Compound; Space group; System; experiment; Functional; Remark; Result
monoclinic CrCl3; -; -; a = 5.96, b = 10.319, c = 6.116 Å (monoclinic, powder, 293 K, neutron diffraction, on the paper's own axes); r2SCAN+D3; D3 may have made this false; "lattice constant a 5.965 Å; lattice constant b 10.326 Å; lattice constant c 6.090 Å; cell angle β 108.51 degrees"
PbBiO2Cl; Cmcm; with r2SCAN cell and atomic positions; optical gap = 2.45 eV (at an unstated temperature, by diffuse reflectance, on a powder); G0W0 from r2SCAN; -; calculated band gap 3.49 eV
calciotantite (CaTa4O11); -; -; -; MS2; -; formation energy -2.99 eV per atom
type-I clathrate Ba4Au3Ge20; -; -; -; LAK; -; formation energy -0.28 eV per atom